DFT results

1. Ba₄PbTi₅O₁₅ (P4/mmm, tetragonal): MACE-MPA-0 (machine-learned potential) volume per atom 13.0 Å3/atom
2. cinnabar-type HgSe, (101̄0) in-plane biaxial strain of +4.5%: r2SCAN+D3(BJ) energy difference ΔE with respect to the unstrained lattice 11.62 meV per atom, direction-averaged in-plane stress σip (positive for tension) 1.453 GPa
3. zinc-blende AlP (F4̄3m, cubic), +1.5% strain applied along the [001] axis: PBEsol total (electronic + ionic) dielectric constant 10.6 [observed: unstrained AlP (F-43m): static permittivity = 9.8 (compilation)]
4. NbW₃Se₈ (Imm2, orthorhombic), ε_biax = +2% in the (010) plane, all other strains zero: PBE+D3(BJ) (remark: doubtful) mean density of states in a window of roughly ±0.4 eV centred on EF 0.259 states/eV per atom
5. wurtzite BeTe (P63mc), -3.6% biaxial strain in the (0001) plane: PBE energy difference ΔE with respect to the unstrained lattice 28.19 meV per atom, direction-averaged in-plane stress σip (positive for tension) -5.851 GPa
6. ordered AlP₀.₂As₀.₈ (R3m, rhombohedral): PET-MAD-S 1.6 (machine-learned potential) volume per atom 22.4 Å3/atom
7. SnB₂CGe (Ima2, orthorhombic), pressurized to 9 GPa: PW91 (remark: doubtful: this method may have relaxed the cell to another structure than the given one) volume per atom 13.8 Å3/atom
8. ordered Cs₀.₅K₀.₅Cl (R3̄m, rhombohedral), pressurized to 2 GPa: HSE06@PBE theoretical band gap 6.63 eV
9. SiBr₄ (P4̄3m, cubic): r2SCAN+D3(BJ) (remark: doubtful) volume per atom 35.4 Å3/atom [observed: SiBr4 (P21/c): volume = 33.91 Å³/atom (147 K, diffraction)]
10. PbAs₂S₂Te₂ (R3̄m, rhombohedral): LDA (VWN) effective mass of electrons 0.09 m_e
11. Zn2PbGeO6 (R3): PBE theoretical direct gap Eg,dir 0.251 eV
12. SnHgSe₂ (P4/mmm, tetragonal), pressurized to 1.5 GPa: r2SCAN theoretical band gap 0.00 eV